Calculated properties

PBEsol predicts that CoNiGeSi [P2_1/m] has a V/N of 12.3 Å3/atom.

LDA predicts that Ca2GaTaO6 [I4/m] has a V/N of 11.2 Å3/atom.

PBE gives ordered ZnS0.5Se0.5 [Cm] a V/N of 21.9 Å3/atom.

PBE gives ordered In0.75Ga0.25P [P-43m] a V/N of 25.0 Å3/atom.

Measurements on SiO2 (C2221) find a volume of 15.08 Å³/atom (diffraction). PBEsol predicts that silicon dioxide [C222_1] has a V/N of 15.3 Å3/atom.

PBE predicts that NiPdSi [Amm2] has a V/N of 13.1 Å3/atom.

PBEsol predicts that Ta2WMo2 [Fmmm] has a V/N of 16.3 Å3/atom.

PBE predicts that ordered Hg0.5Zn0.5Te [P3m1] has a V/N of 33.4 Å3/atom.

LDA gives ordered In0.5Ga0.5As [Cm] a V/N of 24.9 Å3/atom.

EAM (force field) predicts that NiAg [Pm-3m] has a V/N of 14.5 Å3/atom.

In the lab, TiO2 (P42/mnm) shows a volume of 10.38 Å³/atom (diffraction). PBE predicts that titania [Pnma] has a V/N of 17.1 Å3/atom.

When ZrO2 (P21/c) is measured, the volume is 11.88 Å³/atom (diffraction). SevenNet-0 (machine-learned potential) gives monoclinic zirconium dioxide [P2_1/c] a V/N of 12.2 Å3/atom.